Calculated properties

According to r²SCAN, AlAsO4 [P3_121, #152] has a computed smallest valence-to-conduction band separation at the same k-point of 5.08 eV.
Experimentally, CdCl2 (R-3m) has a band gap of 6.4 eV (single crystal, near-normal-incidence reflectance). At the HSE06 level, CdCl2 [R-3m, #166] shows a computed smallest valence-to-conduction band separation at the same k-point of 5.13 eV.
According to HSE06+D3, Cu4ZrS4 [P-42m, #111] has a computed smallest valence-to-conduction band separation at the same k-point of 2.40 eV, a volumetric mass density of 4.74 g/cm³ and an energy relative to competing phases of 124 meV/atom.
According to r²SCAN, CsRbSn2I5Cl [Pmc2_1, #26] has a computed smallest valence-to-conduction band separation at the same k-point of 1.06 eV.
According to HSE06, ZnHfS3 [Pnma, #62] has a computed smallest valence-to-conduction band separation at the same k-point of 2.66 eV.
According to HSE06, LiGa3O5 [C2/m, #12] has a computed smallest valence-to-conduction band separation at the same k-point of 4.51 eV.
At the r²SCAN level, Mg2PtO4 [Cmmm, #65] shows a computed smallest valence-to-conduction band separation at the same k-point of 2.34 eV.
At the r²SCAN level, Rb2BaZnF6 [P2_1, #4] shows a computed smallest valence-to-conduction band separation at the same k-point of 5.81 eV.
At the r²SCAN level, K6CdO4 [P6_3mc, #186] shows a computed smallest valence-to-conduction band separation at the same k-point of 2.17 eV.
According to r²SCAN+rVV10, Nb2SeS3 [Pm] has a computed smallest valence-to-conduction band separation at the same k-point of 0.31 eV.
When CuAlTe2 (I-42d) is measured, the band gap is 2.06 eV. At the r²SCAN+D4 level, CuAlTe2 [P-4m2, #115] shows a computed smallest valence-to-conduction band separation at the same k-point of 1.08 eV.
At the HSE06 level, Cs2RbYF6 [Fm-3m, #225] shows a computed smallest valence-to-conduction band separation at the same k-point of 8.44 eV.
According to r²SCAN, LaBO3 [Pnma] has a computed smallest valence-to-conduction band separation at the same k-point of 5.29 eV.
At the HSE06 level, SnNOF5 [Cc, #9] shows a computed smallest valence-to-conduction band separation at the same k-point of 5.10 eV.
According to r²SCAN, Na5Sc3O6F2 [R-3m, #166] has a computed smallest valence-to-conduction band separation at the same k-point of 5.32 eV.
According to HSE06, AgTa3O8 [C2/c, #15] has a computed smallest valence-to-conduction band separation at the same k-point of 3.88 eV.